Computed values

| compound | theory | volume [Å³ per atom] | observed |
|---|---|---|---|
| γ-TiCu | PBEsol | 14 | volume = 14.22 Å³/atom (diffraction) |